Calculated properties

At the r2SCAN level, PbSrZr2O6 (P4/mmm) (on the lattice of PbSrTi2O6) (remark: doubtful) shows a directionally averaged hole effective mass (harmonic mean) of 0.672 mₑ.
According to PBEsol, Hf2N2O (P2/c) has a volume of 12.2 A^3/atom.
At the PBEsol level, Hf2ZrTiO8 (Pmm2) (remark: doubtful) shows a CBM effective mass of 3.15 mₑ.
At the LDA level, Ga4NSb3 (P-4m2) (on the lattice of In4NSb3) shows a density of states within about 0.2 eV of the Fermi energy of 0.260 states/eV per atom.
At the MACE-MPA-0+D3(BJ) (machine-learned potential) level, CaZrO3 (calcium zirconium oxide) (R-3) shows a volume of 13.9 A^3/atom. As measured, CaZrO3 (Pm-3m) has a volume of 12.99 Å³/atom (diffraction).
At the PBE level, In5NP3As (Cc) (Cc order with 47% unlike pairs) shows an energy relative to the Cm ordering of -0.027 meV per atom.
According to PBE+D3(BJ), TiSn2S3Se3 (P3m1) (+2.4% biaxial strain in the (0001) plane) (remark: doubtful: the gap is so narrow that the bands may be inverted) has a directionally averaged hole effective mass (harmonic mean) of 0.581 mₑ.
According to PBE+U, MgEuCoAl3 (Pmma) has a formation energy per atom of -0.29 eV atom⁻¹.
At the PBEsol level, a two-dimensional structure of GeSb2Te4 (GST-124) (remark: doubtful) shows an E_vac − E_VBM of 4.55 eV.
At the HSE06@PBE level, orthorhombic MgSiN2 (Pna21) (+3% uniaxial strain along [100], other dimensions held) shows a calculated VBM–CBM gap of 5.17 eV. In experiments on unstrained MgSiN2 (wurtzite-type superstructure, orthorhombic, Pna21), the band gap is 5.6 eV (powder, X-ray absorption and emission spectroscopy).
At the PBEsol level, CdZnSeTe (P3m1) (-1% biaxial strain in the (0001) plane) shows an a-axis length of 4.221 Å, a unit-cell edge length c of 7.182 Å, a ρ_calc of 5.759 g/cc, an avg. NN distance r_NN of 2.577 Å, a minimum distance from Te to its nearest neighbors of 2.624 Å and a longest Te–neighbour distance in the first coordination sphere of 2.739 Å.
According to optB88-vdW, Ge2BiSbTe5 (R3m) (remark: doubtful: the gap is so narrow that the bands may be inverted) has a directionally averaged hole effective mass (harmonic mean) of 0.321 mₑ.
At the PET-MAD-S 1.6 (machine-learned potential) level, MgAlSe2I (P2/m) (remark: without LO-TO splitting) shows a maximum zone-center phonon frequency (no LO-TO splitting) of 387 cm⁻¹.
At the r²SCAN+rVV10 level, ordered CdSe0.875Te0.125 (C2/m) shows a density of states within about 0.4 eV of the Fermi energy of 0.257 states/eV per atom.
According to HSE06, Sr2ZrRuO6 (I4/m) (-4.5% biaxial strain in the (001) plane) has a net spin moment of 0.20 μ_B/atom.
At the MACE-MPA-0 (machine-learned potential) level, MgO2 (magnesium dioxide) (I4_1/amd) shows a ΔE relative to Pa-3 of 626.1 meV per atom.